Task: estimate the PET-OMat-S (machine-learned potential) result for Cu₂CrSiSe₄ (space group I4̄2m).
Answer: volume 22 Å³ per atom

Task: estimate the PBEsol result for Zr₇Cr₆ (space group R3̄m).
Answer: volume 17 Å³ per atom

Q: What does r²SCAN give for Mg₂Mn₂S₃Se (space group Cm) (+1% uniaxial strain along [001])?
A: The hole eff. mass (directional harmonic avg.) is 0.977 mₑ, the largest local spin magnetic moment μ_spin is 4.356 μ_B, the E(ε) − E(0) is 0.447 meV atom⁻¹ and the uniaxial stress (tension positive) is 0.636 GPa.

Q: What does PBEsol give for LaYScGaC (space group Pmmm) (+0.8% biaxial strain in the (001) plane)?
A: The DOS near E_F (about ±0.4 eV) is 0.572 states/eV per atom, the E(ε) − E(0) is 1.145 meV atom⁻¹ and the average in-plane normal stress (+ tensile, − compressive) is 1.246 GPa.

Q: What does PBEsol+D3(BJ) give for B1 NaH?
A: The isotropic Poisson ratio (VRH) is 0.166, the aggregate compressional wave velocity V_P is 6.181 km s⁻¹, the speed of sound (shear waves, polycrystal) is 3.911 km s⁻¹ and the θ_D^el is 547.7 K.

Q: What does PET-OMat-S (machine-learned potential) give for SrSi6 (space group P4/mmm) (remark: doubtful: it relaxed to a cell whose proportions differ from the given one's by over 8%)?
A: The lowest zone-centre optic mode frequency (negative when imaginary) is -173.9 cm⁻¹.

Q: What does PBEsol give for SrCa₄Mg (space group P4/mmm)?
A: The volume is 39 Å³ per atom.

Q: What does PBEsol give for MgZnC (space group P4̄3m)?
A: The volume is 12 Å³ per atom.

Q: What does MACE-MPA-0 (machine-learned potential) give for GaBSb₂ (space group P4̄m2)?
A: The volume is 24 Å³ per atom.

Task: estimate the optB86b-vdW result for PbSnS₂ (space group Amm2) (on the lattice of PbSnSe2).
Answer: electron band mass 0.18 mₑ

Q: What does PBEsol+U give for CrHfF₆ (space group I4/mmm) (spins alternating (110) planes)?
A: The net magnetization is 0.0 μ_B/atom.

Task: estimate the MS1 result for SnZrSe2Te2 (space group Cm) (-3.6% biaxial strain in the (100) plane).
Answer: DOS near E_F (about ±0.2 eV) 0.244 states/eV per atom

Q: What does r²SCAN give for LaY₂Co₄Sn₂ (space group C2/m)?
A: The net magnetization is 0.5 μ_B/atom.

Q: What does LDA give for LuCoAl₄ (space group Cmcm)?
A: The theoretical E_gap is 0.0 eV.

Task: estimate the rVV10 result for HfTiNb₂Se₂Te₆ (space group P1).
Answer: E_f -0.6 eV/atom

Task: estimate the PBEsol result for Ba2Pt4GeSb3 (space group P-4m2) (+1.6% biaxial strain in the (110) plane).
Answer: E(ε) − E(0) 4.239 meV atom⁻¹ and average in-plane normal stress (+ tensile, − compressive) 1.838 GPa

Q: What does r²SCAN give for AuAg₆ (space group R3̄m) (at 7.5 GPa)?
A: The volume is 16 Å³ per atom.

Task: estimate the MS2 result for W₄S₃Se₅ (space group Pm).
Answer: hole eff. mass (directional harmonic avg.) 0.789 mₑ

Task: estimate the MS-B86bl result for ZrGe₂ (space group P6₂22).
Answer: volume 18 Å³ per atom
When ZrGe2 (Cmcm) is measured, the volume is 17.78 Å³/atom (diffraction).

Q: What does r²SCAN give for HfTaV₂O₆ (space group R3) (at 5 GPa)?
A: The relative volume variation is -2.486 %.

Task: estimate the r²SCAN result for NaS (space group Cmce) (+0.75% shear strain between [100] and [010]) (remark: doubtful: it relaxed to a cell whose proportions differ from the given one's by over 8%).
Answer: theoretical E_g (direct) 2.298 eV

Task: estimate the TASK result for Fe2Al3 (space group P-3m1) (on the lattice of Fe2Ga3).
Answer: DOS near E_F (about ±0.2 eV) 0.322 states/eV per atom, near-E_F spin polarization -40.63 % and largest local spin magnetic moment μ_spin 2.431 μ_B

Task: estimate the PBEsol result for Ba2SrPbS4 (space group P2/m).
Answer: lowest zone-centre optic mode frequency (negative when imaginary) 39.89 cm⁻¹

Task: estimate the HSE06+D3 result for C₁₈H₁₂N₄ (space group P1̄).
Answer: volume 11 Å³ per atom
In the lab, it shows a volume of 11.19 Å³/atom (295 K, diffraction).